Calculated properties

Formula & Space group & Functional & Remark & Result & lab value \\
\hline
KNO$_{3}$ & R3m & GW (G0W0 from PBE) & - & calculated minimum direct band gap 7.095 eV & - \\
KN3 & P4/mmm & DFT-LDA & - & volume per atom 15.6 Å^3/atom & KN3 (I4/mcm): volume = 16.62 Å³/atom (diffraction) \\
CaLaPdZn$_{2}$ & Imm2 & hybrid DFT (HSE06) & - & lowest zone-centre optic mode frequency (negative when imaginary) 71.89 cm^-1 & - \\
Pb2GeSn & R-3m & DFT (r2SCAN) & without LO-TO splitting & maximum zone-center phonon frequency (no LO-TO splitting) 228 cm^-1 & - \\